Calculated properties

compound; symmetry; case; theory; remark; ω_max(Γ) [1/cm]; lab value
rhombohedral WSTe; R3m, #160; under 4 GPa; PBE+D3(BJ); without LO-TO splitting; 402; -
InGa2Sb3; Cm; -; PET-MAD-S 1.6+D3(BJ) (machine-learned potential); without LO-TO splitting; 219; -
cuprite (cuprous oxide); -; (111) plane strained biaxially by -1.2%; DFT-PBEsol; without LO-TO splitting; 669; unstrained Cu2O (cuprite, Pn-3m): highest zone-centre phonon 605 cm⁻¹ (single crystal, infrared reflectance with Kramers-Kronig transformation)
rhombohedral YInN2; R-3m, #166; under 1.5 GPa; DFT-PBEsol; without LO-TO splitting; 550; -